Computed values

Measurements on ZnTe0.5S0.5 (alloy) find a band gap of 2.36 eV. ordered ZnTe0.5S0.5 (Cm) was studied in B3LYP, where its theoretical band gap equals 2.75 eV.
ordered Hf0.25Zr0.75O2 (I-42m) was studied in SevenNet-l3i5+D3(BJ) (machine-learned potential), where its lowest optical phonon at the zone centre (negative if imaginary) equals 60.26 cm⁻¹.
Within PBEsol, CsBaBr3 (Pnma) is found to have a transverse speed of sound in a polycrystal of 1.214 km/s and an elastic Debye temperature of 118.3 K.
copper cobalt tin selenide (Cu2CoSnSe4) (C2) ((001)-plane biaxial strain: +2%) was studied in SevenNet-0 (machine-learned potential), where its energy relative to the unstrained cell equals 4.221 meV/atom and its mean in-plane stress, positive in tension equals 1.454 GPa.
As measured, Cs2NaInCl6 (Fm-3m) has a = 10.536 Å (powder X-ray diffraction). Within PBEsol, elpasolite cesium sodium indium chloride is found to have a lattice constant a of 10.49 Å, a density of 3.541 g/cm³ and a mean distance to the nearest neighbour of 2.776 Å.
As measured, Al2O3 (sapphire, R-3c) has a band gap of 9.0 eV (300 K). aluminum oxide (Al2O3) (R-3) was studied in GW (G₀W₀@PBE), where its theoretical smallest direct gap equals 8.650 eV.
Within WC, Li2Br3 (R-3c) is found to have a density of states within about 0.2 eV of the Fermi level of 1.061 states/eV per atom.
rubidium-intercalated graphite (RbC8) (under uniaxial strain of -1.2% in the [010] direction) was studied in r²SCAN, where its longest distance from Rb to its first shell of neighbours equals 3.189 Å and its mean transverse strain equals 0.158 %.
HfSnSi2O8 (I-4m2) was studied in PBE, where its hole mass (harmonic mean over directions) equals 2.238 m_e.
SnGe (Imm2) (+1% biaxial strain in the (010) plane) was studied in LDA, where its theoretical band gap equals 0.00 eV.
Within PBE, Mn2Rh3Ga2As (Pbam) is found to have a largest spin moment on one atom of 3.120 μB.
Heusler NbRu2Al (P = 4.5 GPa) was studied in PBE, where its density of states within about 0.2 eV of the Fermi level equals 0.080 states/eV per atom.
Within PBEsol, Mn2Co4GeSb (R-3m) is found to have a theoretical band gap of 0.00 eV.
LiBiCl6 (R-3) (+1% uniaxial strain along [0001]) was studied in PBEsol, where its volume equals 24.4 Å³ per atom.
Within PBE, GeSn2N4 (Pm) is found to have a mean electron effective mass of 0.13 electron masses.
Within LDA, SrCaVO4 (I4mm) (+4.5% shear strain between [110] and [001]) is found to have a density of states within about 0.2 eV of the Fermi level of 0.329 states/eV per atom, a spin polarisation near the Fermi level of 69.83 %, a largest spin moment on one atom of 0.529 μB, an energy relative to the unstrained cell of 5.677 meV/atom and a shear stress of 3.417 GPa.
ordered Ge2.5Si0.5N4 (I-4) was studied in PBE, where its lattice constant a equals 6.854 Å, its lattice constant c equals 6.793 Å, its density equals 5.238 g/cm³ and its mean distance to the nearest neighbour equals 1.827 Å.
Within PET-OMat-S (machine-learned potential), Sm3InN (Pm-3m) (under uniaxial strain of -0.75% in the [001] direction) is found to have an energy relative to the unstrained cell of 0.611 meV/atom and a uniaxial stress, positive in tension of -1.094 GPa.
PtPdSi2 (P2_1/m) (under uniaxial strain of +2.4% in the [001] direction) was studied in PBE, where its density of states within about 0.2 eV of the Fermi level equals 0.279 states/eV per atom.
TmAgGe (P-62m) (ε_biax = -4.5% in the (0001) plane, all other strains zero) was studied in LDA, where its mean distance to the nearest neighbour equals 2.645 Å, its shortest distance from Ge to its first shell of neighbours equals 2.545 Å and its longest distance from Ge to its first shell of neighbours equals 2.869 Å.
Within PBEsol, ordered Li0.5K0.5F (P4/mmm) is found to have a theoretical smallest direct gap of 5.664 eV.
ordered Na0.8Li0.2F (I4/mmm) ((001)-plane biaxial strain: +1%) was studied in PET-MAD-S 1.6 (machine-learned potential), where its energy relative to the unstrained cell equals 0.917 meV/atom and its mean in-plane stress, positive in tension equals 1.244 GPa.
Within rev-vdW-DF2, ordered GeS0.25Se0.75 (Pm) (under uniaxial strain of -1% in the [001] direction) is found to have a theoretical smallest direct gap of 1.039 eV.
Within r²SCAN, La2MnFeO6 (P4/mmm) (P = 5 GPa) (remark: doubtful) is found to have a largest spin moment on one atom of 2.945 μB.